Computed values

With PBEsol, we obtain for Cu2CaSnSe4 (I-42m) a lowest optical phonon at the zone centre (negative if imaginary) of 33.86 cm⁻¹. Calculations on NbTiO₄ (Cmmm) with PBEsol yield a volume of 11.0 Å³ per atom. With SevenNet-0 (machine-learned potential), we obtain for PbHfSr₂O₆ (P4/mmm) a bulk modulus of 131 GPa. Calculations on ZnCdSeTe (P3m1) (-1.5% uniaxial strain along [1-100]) with PBE yield a lowest optical phonon at the zone centre (negative if imaginary) of 37.61 cm⁻¹. In experiments on TlCl (CsCl type, Pm-3m), the static permittivity is 31.9 (infrared reflectivity oscillator fit). With r2SCAN, we obtain for rock-salt TlCl (Fm3̄m) a static permittivity of 18.6. With PBE, we obtain for Al₄CuPtIr₂ (Pm) an energy of formation of -0.52 eV per atom. As measured, BN (hexagonal (h-BN), P63/mmc) has a smallest direct gap of 6.4 eV (film, 300 K, photocurrent spectroscopy). With optB88-vdW, we obtain for BN (Fmm2) (-2.4% biaxial strain in the (010) plane) a computed smallest direct gap of 4.638 eV. Calculations on a free-standing 2D crystal of MoSe₂ with PBEsol yield an electron affinity of 3.79 eV. With MACE-MPA-0 (machine-learned potential), we obtain for GaInCu₂Ni₂ (P6̄m2) an elastic constant C44 of 21.13 GPa. Calculations on Ti₂ZrHfO₈ (Pm) (+1.5% uniaxial strain along [010]) with PBEsol yield a volume of 18.6 Å³ per atom. Calculations on MnRuCa₂O₆ (P2₁/c) with r2SCAN yield a net moment of 0.10 μB per atom. Calculations on Hg₂CdSeTe₂ (P3m1) (+5.4% shear strain between [1-100] and [11-20]) with HSE06 (remark: doubtful: the gap is so narrow that the bands may be crossed or inverted) yield a computed smallest direct gap of 0.176 eV. With PBEsol, we obtain for Al₃TaHfC₄ (P6̄m2) (on the lattice of HfZrAl3C4) a density of states within about 0.4 eV of the Fermi level of 0.140 states/eV per atom. Calculations on ordered Mg₀.₅Zn₀.₅Se (P3m1) (-0.8% biaxial strain in the (0001) plane) with PBEsol yield a lowest optical phonon at the zone centre (negative if imaginary) of 49.65 cm⁻¹ and a mean electronic relative permittivity of 5.971. Calculations on ordered Ge₀.₁₂₅Si₀.₈₇₅ (I4̄2m) with PET-MAD-S 1.6 (machine-learned potential) yield a shear modulus (Hill average) of 54.07 GPa, a Young's modulus (Hill average) of 133.8 GPa, an elastic constant C11 of 137.6 GPa, an elastic constant C12 of 58.60 GPa, an elastic constant C13 of 58.39 GPa and an elastic constant C33 of 137.7 GPa. Calculations on Sc₂O₂Se (I4/mmm) with PBEsol yield a bulk modulus of 106 GPa. With MACE-MPA-0 (machine-learned potential), we obtain for double perovskite InAgCs₂Br₆ (Fm3̄m) an energy of formation of -1.32 eV per atom. In experiments on Mo3C2 (phase not stated), the formation enthalpy is -64 kJ/mol. Calculations on Mo₃C₂ (P6₃/mmc) with AM05 (remark: doubtful: it includes the strain energy of another functional's geometry) yield an energy of formation of 0.11 eV per atom. With MACE-MPA-0 (machine-learned potential), we obtain for InScYN₃ (I4mm) an elastic constant C44 of 109.2 GPa, a Poisson's ratio (Hill average) of 0.234, a longitudinal speed of sound in a polycrystal of 6.664 km/s, a transverse speed of sound in a polycrystal of 3.926 km/s and an elastic Debye temperature of 547.6 K. With optB88-vdW, we obtain for ScInAlN3 (P3m1) a volume of 11.1 Å³ per atom. Calculations on ordered Sn₀.₅Ge₀.₅O₂ (Cmmm) with HSE03 yield a computed band gap of 2.15 eV. With PET-OMat-S (machine-learned potential), we obtain for Bi₂Pd₂Ba (P4/mmm) an elastic constant C44 of 17.42 GPa, a Poisson's ratio (Hill average) of 0.353, a longitudinal speed of sound in a polycrystal of 2.751 km/s, a transverse speed of sound in a polycrystal of 1.309 km/s and an elastic Debye temperature of 144.4 K. With MACE-MPA-0 (machine-learned potential), we obtain for antiperovskite Sc₃BIn an energy of formation of -0.42 eV per atom. With r2SCAN, we obtain for Ge a computed band gap of 0.35 eV.